Simulation summary

With DFT-PBEsol, we obtain for Cs3ClBr2 in P-3m1 a calculated minimum direct band gap of 4.425 eV.

With DFT-HSE06, we obtain for MoSi in P2_13 (same cell size and shape as VSi) a lowest zone-centre optic mode frequency (negative when imaginary) of 118.6 cm⁻¹.

Calculations on LaNbSi3 in P6_3/mmc with PET-OMAD-S (machine-learned potential) yield a Hill shear modulus of 67.46 GPa, an aggregate Young's modulus Y (VRH) of 170.2 GPa, a C11 of 231.2 GPa, a C12 of 90.71 GPa, a C13 of 56.13 GPa and a C33 of 209.6 GPa.

With PET-OMAD-S (machine-learned potential), we obtain for WC-type MoP a ΔH_f of -0.8 eV/atom.

With PBE0, we obtain for LaCuO2 in P6_3/mmc ((0001) in-plane biaxial strain of +1%) a calculated minimum direct band gap of 4.674 eV.

With DFT (LDA), we obtain for La2SbTe in P4/mmm a V/N of 33 Å^3/atom.

Calculations on MnP-type PdSi in Pnma with MS0 yield a V/N of 15 Å^3/atom. In the lab, it shows a volume of 14.65 Å³/atom (diffraction).

Calculations on K2UO4 in I4/mmm with MACE-MPA-0 (machine-learned potential) yield a ΔH_f of -2.8 eV/atom. When it is measured, the formation enthalpy is -1921.3 kJ/mol (298 K).

With DFT-PBEsol, we obtain for VNiC in P-62m (same cell size and shape as TiNiC) a total magnetic moment per atom of 0.1 μ_B/atom.

With DD-PBE0, we obtain for BaBi2Al2O7 in R32 (biaxially strained by +1.5% in the (0001) plane, cell otherwise fixed) a calculated minimum direct band gap of 5.952 eV.

Calculations on Mo4S7Te in R3m with DFT-r2SCAN yield a volumetric mass density of 5.270 g cm⁻³, an average nearest-neighbor distance of 2.428 angstrom, a length of lattice vector a of 7.054 angstrom, a lattice parameter c of 16.14 angstrom and an average Mo-site bond length (6 nearest neighbors) of 2.480 angstrom.

Calculations on Hf2GeSb3 in P-4m2 with DFT (LDA) yield a V/N of 21 Å^3/atom.

With DFT-r2SCAN, we obtain for Mg2Cd2TeS3 in Cm a direction-averaged optical dielectric constant of 5.017 and a n_avg (long-wavelength limit, mean over directions) of 2.240.

Calculations on TaVGa in Imma ((100) in-plane biaxial strain of -0.5%) with optB88-vdW yield a density of electronic states g(E) within roughly 0.2 eV on either side of the Fermi level of 0.736 states/eV per atom.

Calculations on Mo4MgGeC2 in P-6m2 with PET-MAD-S 1.6 (machine-learned potential) (remark: without LO-TO splitting) yield a highest Γ-point phonon frequency of 573 cm⁻¹.

Calculations on TiTa2W5 in I4/mmm with DFT-PBEsol yield a density of electronic states g(E) within roughly 0.2 eV on either side of the Fermi level of 0.797 states/eV per atom.

With DFT-PBEsol, we obtain for Ti6PdPb in Pm-3 an incompressibility of 132 GPa.

With DFT-HSE06, we obtain for RuCuBi2O6 in R3 (remark: not the ground state; doubtful) a V/N of 14 Å^3/atom.

Calculations on ScAl2Ga2N5 in R3m with DFT-r2SCAN (remark: doubtful) yield an electron band mass of 1.66 m_0.

Calculations on KLi6AsO6 in R-3m with DFT-r2SCAN yield a V/N of 9 Å^3/atom.

With N12, we obtain for Cd2Hg3Te5 in R3m ((0001) in-plane biaxial strain of -2%) a V/N of 34 Å^3/atom.

With optB88-vdW, we obtain for SrRuTeO6 in P312 (pressurized to 20 GPa) a calculated bandgap energy of 0.0 eV.

With DFT-PBEsol, we obtain for Zn2Cd2SeS3 in P1 a calculated minimum direct band gap of 1.071 eV.

Calculations on WHfO4 in Imm2 (on the lattice of WTiO4) with optB86b-vdW yield a density of electronic states g(E) within roughly 0.2 eV on either side of the Fermi level of 0.254 states/eV per atom.